With GW (G0W0@PBE), we obtain for ZB GaAs (+1% strain applied along the [111] axis) a calculated band gap of 0.90 eV. In the lab, unstrained GaAs (cubic, F-43m) shows a band gap of 1.4 eV (298 K).

Calculations on monoclinic O2 Si1 in C2/c, monoclinic with DFT-r2SCAN yield an average volume per atom of 14.4 Å3/atom. As measured, O2 Si1 (P3221) has a volume of 12.56 Å³/atom (298 K, diffraction).